rigid-ion Morse (force field) run on Zr3GeO8 (No. 121), -1.6% biaxial strain parallel to (001) finished: volume = 10.8 Å³/atom [lab value: unstrained Zr3GeO8 (I-42m): volume = 10.91 Å³/atom (diffraction)]
PET-MAD-S 1.6+D3(BJ) (machine-learned potential) run on YSc2InN4 (P2/m) finished: formation energy = -1.65 eV/atom